EDIP (force field) predicts that 2H-SiC in P63mc (+1% biaxial strain in the (0001) plane) has a V/N of 10.5 Å³/atom. Experimentally, unstrained SiC (P63mc) has a volume of 10.34 Å³/atom (diffraction).
DFT (PBEsol) gives Ti3SiRu4 in Im-3m a polycrystalline longitudinal elastic wave velocity vl of 6.898 km/s, a polycrystalline transverse sound velocity of 3.811 km/s and an elastic Debye temperature θD of 530.1 K.